{"formula": "cobalt rhodium bismuth sulfide CoRh3Bi4S4", "sg": "R3, #146", "xc": "HSE", "mean atomic volume [A^3/atom]": 18.8}
{"formula": "zirconium oxide ZrO2", "sg": "Pbcn, #60", "xc": "r²SCAN", "mean atomic volume [A^3/atom]": 12.5, "experimental value": "ZrO2 (P21/c): volume = 11.72 Å³/atom (diffraction)"}
{"formula": "Hg3ZnS2Se2", "sg": "P3m1, #156", "xc": "GGA-PBEsol", "mean atomic volume [A^3/atom]": 25.6}
{"formula": "TiSnS2Se2", "sg": "C2/m", "xc": "r2SCAN+rVV10", "mean atomic volume [A^3/atom]": 22.8}
{"formula": "cesium cadmium arsenide Cs4CdAs2", "sg": "R-3m, #166", "xc": "DFT-LDA", "mean atomic volume [A^3/atom]": 43.5}
{"formula": "rubidium zirconium titanium antimonide Rb4ZrTiSb4", "sg": "I222, #23", "xc": "GGA-PBEsol", "mean atomic volume [A^3/atom]": 40.8}
{"formula": "intermetallic Ba2FeCu3Ga10", "sg": "Cm, #8", "case": "at 2.5 GPa", "xc": "HSE", "mean atomic volume [A^3/atom]": 18.1}
{"formula": "Co3Si", "sg": "P63/mmc", "case": "+1.5% uniaxial strain along [1-100]", "xc": "GGA-PBEsol", "mean atomic volume [A^3/atom]": 10.2}
{"formula": "calcium gold silicide CaAu5Si2", "sg": "Immm, #71", "case": "+1% uniaxial strain along [010]", "xc": "DFT-LDA", "mean atomic volume [A^3/atom]": 18.1}
{"formula": "ScBi3Sb2Te9", "sg": "P3m1", "xc": "vdW-DF2", "mean atomic volume [A^3/atom]": 38.3}
{"formula": "indium gallium aluminum nitride InGa3Al2N6", "sg": "R3, #146", "case": "-2% biaxial strain in the (11-20) plane", "xc": "PET-OMat-S (machine-learned potential)", "mean atomic volume [A^3/atom]": 11.7}
{"formula": "magnesium cerium palladium phosphide MgCePd2P2", "sg": "P-3m1, #164", "xc": "r²SCAN", "mean atomic volume [A^3/atom]": 17.4}